Simulation summary

ZrSiO4 (P-4m2, #115) was studied in PBE, where its cell volume per atom equals 10.6 Å^3/atom. When ZrSiO4 (I41/amd) is measured, the volume is 10.86 Å³/atom (diffraction).

Within PBEsol, Pb3HfNb2O9 (Cmmm) is found to have a cell volume per atom of 13.4 Å^3/atom.